Q: What does PBEsol give for Nowotny–Juza lithium zinc phosphide (P = 3 GPa)?
A: The G_Hill is 59.72 GPa, the Young's modulus (Voigt–Reuss–Hill average) is 144.6 GPa, the second-order elastic constant C11 is 151.4 GPa, the second-order elastic constant C12 is 49.35 GPa and the second-order elastic constant C44 is 66.35 GPa.

Q: What does LDA give for ZnTe (space group F-43m)?
A: The G_Hill is 26.36 GPa, the Young's modulus (Voigt–Reuss–Hill average) is 68.31 GPa, the second-order elastic constant C11 is 78.71 GPa, the second-order elastic constant C12 is 44.35 GPa, the second-order elastic constant C44 is 35.12 GPa and the Γ-point frequency of the computational cell's topmost phonon branch is 190.4 cm^-1.
Experimentally, ZnTe (F-43m) has a shear modulus of 23.4 GPa, a Young's modulus of 61.1 GPa, a C11 of 71.3 GPa (300 K), a C12 of 40.9 GPa (cubic) and a C44 of 31.2 GPa (300 K).